Computed values

compound, symmetry, system, lab value, functional, remark, theoretical largest energy gap near the Fermi level [eV], theoretical HOMO-LUMO gap [eV]
GaAl5N6, Cm, "neutral Al interstitial, 36-atom cell", -, r2SCAN+D3(BJ), -, 1.281, 0.881
InGa3Al2N6, "Pm, no. 6", -, -, AM05, -, 1.567, 1.567
ordered Mg0.75Zn0.25O, "Cmmm, no. 65", "-1% biaxial epitaxial strain on (001), i.e. {110} referred to the cubic parent cell", -, HSE06@PBE, -, 5.399, 5.399
ordered Hf0.5Ti0.5S2, "Pc, no. 7", "chlorine replacing sulfur (Cl_S) (site 4 of 4), 1 in every 16 substituted", -, optB88-vdW, "doubtful: the run may have ended in a false, metastable or unconverged electronic or spin state", 0.520, 0.000
CaMg4O5, "R-3m, no. 166", -, -, PBE, -, 4.353, 4.353
Cs2MnTe2, "C2/c, no. 15", -, -, r2SCAN+rVV10, -, 2.527, 2.527
ordered Ga0.75Al0.25N, "P3m1, no. 156", "carbon replacing nitrogen (C_N) (site 3 of 4), 1 in every 16 substituted", "Ga0.75Al0.25N (alloy, P63mc): band gap 3.95 eV (film, 106 nm, 300 K, spectroscopic ellipsometry)", r2SCAN, -, 2.313, 0.000
HfZrO4, I-4m2, "neutral O vacancy (next to 1 Hf and 2 Zr), 30-atom cell", -, HSE06@PBE, -, 3.898, 2.070